Calculations on trigonal SbTe (space group P-3m1) with optB86b-vdW yield a volume per atom of 32.3 A^3/atom.
With r2SCAN, we obtain for tetragonal ordered BaHf<sub>0.5</sub>Ti<sub>0.5</sub>O<sub>3</sub> (space group P4/mmm) a volume per atom of 13.7 A^3/atom.
With r2SCAN, we obtain for Be4Si3P2Se3 (space group P-4m2) a volume per atom of 17.6 A^3/atom.
With r2SCANh, we obtain for tetragonal Sr<sub>2</sub>Si(CN<sub>2</sub>)<sub>4</sub> (space group I-42m) a volume per atom of 14.1 A^3/atom.
Calculations on monoclinic Cu<sub>4</sub>AlSi (space group P2<sub>1</sub>/m) with r2SCAN yield a volume per atom of 12.0 A^3/atom.
With r2SCAN, we obtain for trigonal LiY<sub>6</sub>Al<sub>3</sub>S<sub>14</sub> (space group P3) a volume per atom of 20.6 A^3/atom.
With r2SCAN, we obtain for Be12SiB6 (space group Cm) a volume per atom of 7.9 A^3/atom.
With r2SCAN+rVV10, we obtain for rhombohedral ordered SnSe<sub>0.8</sub>S<sub>0.2</sub> (space group R3m) a volume per atom of 26.7 A^3/atom.
With r2SCAN, we obtain for hexagonal NaPd<sub>3</sub>Ge<sub>2</sub> (space group P6/mmm) a volume per atom of 17.8 A^3/atom.
With r2SCAN+rVV10, we obtain for tetragonal ordered Rb<sub>0.5</sub>Na<sub>0.5</sub>AlTe<sub>2</sub> (space group P4/mcc) a volume per atom of 31.1 A^3/atom.
With r2SCAN+U, we obtain for tetragonal K<sub>3</sub>CuO<sub>2</sub> (space group P4<sub>1</sub>2<sub>1</sub>2) a volume per atom of 20.3 A^3/atom.
Calculations on rhombohedral InSnBi (space group R3m) with r2SCAN+rVV10 yield a volume per atom of 28.7 A^3/atom.
With r2SCAN, we obtain for Mg2Al2Ta2O9 (space group P-3c1) a volume per atom of 10.0 A^3/atom.
Calculations on Cu4Zn3Ga (space group R-3m) with r2SCAN yield a volume per atom of 12.6 A^3/atom.
Calculations on rhombohedral PbZrMoO<sub>6</sub> (space group R3m) with r2SCAN yield a volume per atom of 14.5 A^3/atom.
In the lab, Cu3Mo2O9 (Pnma) shows a volume of 13.74 Å³/atom (diffraction). Calculations on orthorhombic Cu<sub>3</sub>Mo<sub>2</sub>O<sub>9</sub> (space group Pnma) with r2SCAN+U yield a volume per atom of 13.9 A^3/atom.